Q: What does PBEsol give for AgInAsCl (space group P3m1) (-1% biaxial strain in the (0001) plane)?
A: The volume per atom is 27.0 A^3/atom.

Q: What does r2SCAN give for NbAs (space group Fm-3m)?
A: The volume per atom is 18.2 A^3/atom.
Measurements on NbAs (I41md) find a volume of 17.39 Å³/atom (diffraction).